Computed values

We ran PBEsol on Hf2S3 [C2/m] and found that its V/N is 19.0 A^3/atom. We ran PET-OMat-S (machine-learned potential) on Lu₅HfN₆ [C2/m, monoclinic] and found that its V/N is 13.0 A^3/atom. When 2H-TaSe₂ [P6₃/mmc, hexagonal] (-1.2% uniaxial deformation along [1-100]) is calculated with HSE06+D3(BJ), the V/N is 20.5 A^3/atom. Measurements on unstrained TaSe2 (P63/mmc) find a volume of 21.58 Å³/atom (diffraction). When Ag₂O₃ [Fdd2, orthorhombic] (-2% (100) biaxial strain) is calculated with MACE-MPA-0 (machine-learned potential), the V/N is 13.1 A^3/atom. When unstrained Ag2O3 (Fdd2) is measured, the volume is 12.36 Å³/atom (diffraction). We ran r2SCAN on InTaO₄ [Cmcm, orthorhombic] and found that its V/N is 14.8 A^3/atom. As measured, InTaO4 (P2/c) has a volume of 11.98 Å³/atom (diffraction). When CsCdAlP₂ [C2/m, monoclinic] is calculated with r2SCAN, the V/N is 28.4 A^3/atom. We ran r2SCAN+rVV10 on Mn₂Zn₅Ga [Pbam, orthorhombic] and found that its V/N is 13.6 A^3/atom. When Nb₄Au₃ [P6/mmm, hexagonal] is calculated with LDA, the V/N is 17.1 A^3/atom. When YCu₂BiO₂Se₂ [Cmm2, orthorhombic] (ordered Cmm2 structure) is calculated with HSE06, the V/N is 16.8 A^3/atom. We ran PBEsol on NaCuBi2O2Se2 [P-4m2] and found that its V/N is 18.1 A^3/atom. We ran PBEsol on 51R-SiC (+1.2% uniaxial deformation along [0001]) and found that its V/N is 10.5 A^3/atom. Measurements on unstrained SiC (51-layer polytype, R3m) find a volume of 10.34 Å³/atom (diffraction). When PbSrTi2O6 [P4/mmm] is calculated with PBEsol, the V/N is 11.9 A^3/atom. When ordered In₀.₈Ga₀.₂Sb [R-3m, rhombohedral] (at p = 3 GPa) is calculated with PET-OMat-S (machine-learned potential) (remark: doubtful: it relaxed to a cell whose proportions differ from the given one's by over 8%), the V/N is 26.4 A^3/atom. We ran vdW-DF3-opt2 on rock-salt CdTe [Fm-3m] (+1.5% biaxial strain in the (111) plane) and found that its V/N is 28.1 A^3/atom. Experiment gives unstrained CdTe (F-43m) a volume of 34.01 Å³/atom (diffraction). When V5MnSi2 [P-4m2] (+1.5% uniaxial strain along [001]) is calculated with PBEsol, the V/N is 12.2 A^3/atom. When Ti2Ta2CoAl7 [Imm2] (-1.5% biaxial strain in the (001) plane) is calculated with PBEsol, the V/N is 14.8 A^3/atom. When C₄Cl₆Ge₂O₄Ru [P2₁/c, monoclinic] is calculated with optB88-vdW, the V/N is 21.4 A^3/atom. As measured, it has a volume of 22.58 Å³/atom (diffraction). When RbPbCl₃ [R-3, rhombohedral] (+0.8% (11-20) biaxial strain) is calculated with PBEsol, the V/N is 35.6 A^3/atom. We ran r2SCAN on In2Ga2BAs5 [R3m] and found that its V/N is 23.3 A^3/atom. We ran MACE-MPA-0 (machine-learned potential) on HfTaGe [I4/mmm, tetragonal] and found that its V/N is 18.4 A^3/atom. We ran HSE06 on AgInTe2 [I-42d] (at 4 GPa) and found that its V/N is 31.5 A^3/atom. When AgInTe2 (I-42d) at ambient pressure is measured, the volume is 33.02 Å³/atom (diffraction). When Pb₃Hg₂S₄Te [R3m, rhombohedral] is calculated with r2SCAN, the V/N is 25.8 A^3/atom. When La₂Rh₄CuBi₃ [P-4m2, tetragonal] is calculated with N12, the V/N is 21.5 A^3/atom. When YCd₂Al₂ [I4/mmm, tetragonal] is calculated with HSE06, the V/N is 21.8 A^3/atom.